{"formula": "alpha-zirconium", "sg": "P6₃/mmc, hexagonal", "xc": "EAM (force field)", "atomic volume [Å3/atom]": 23.4, "expt.": "volume 23.28 Å³/atom (diffraction)"}
{"formula": "CsRbGe₂Br₆", "sg": "Pm, monoclinic", "case": "neutral germanium-site vacancy (V_Ge) (site 2 of 2), supercell size: 30 atoms, reference: pure elements", "xc": "DFT-PBEsol", "ΔE_f [eV]": 1.56}
{"formula": "Hf₄Al₂CN", "sg": "P3̄m1, trigonal", "case": "neutral nitrogen-site vacancy (V_N), 32-atom host supercell", "xc": "DFT-PBE", "DOS within ~0.4 eV of E_F [states/eV per atom]": 0.442}
{"formula": "RuFe₂", "sg": "Fmmm, orthorhombic", "xc": "DFT-PBE", "DOS within ~0.2 eV of E_F [states/eV per atom]": 1.100, "mean carrier speed at the Fermi energy [10⁵ m/s]": 3.379, "spin polarisation in the vicinity of the Fermi level [%]": 17.75, "largest local magnetic moment (spin contribution) [μ_B]": 2.562}
{"formula": "silica", "sg": "P6₃22, hexagonal", "case": "antimony-for-silicon substitution (Sb_Si), x_Sb = 8.33%", "xc": "DFT-PBEsol", "total spin magnetic moment of the cell [μ_B]": 1, "largest local magnetic moment (spin contribution) [μ_B]": 0.150}
{"formula": "wurtzite AlSb", "sg": "P63mc", "case": "(11-20) surface, 8.8 Å film", "xc": "HSE06@PBE", "electron affinity (EA) [eV]": 3.54, "expt.": "AlSb (zincblende, F-43m): electron affinity 3.64 eV (298 K)"}
{"formula": "GeSi₅(112̄0)", "sg": "P3m1, trigonal", "case": "H-terminated 5.9 Å slab", "xc": "DFT-PBE", "E_vac − E_VBM [eV]": 4.84}
{"formula": "SnSi3", "sg": "C2/m", "xc": "DFT-PBE", "length of lattice vector a [Å]": 15.24, "b-axis lattice constant [Å]": 3.961, "lattice parameter c [Å]": 7.098}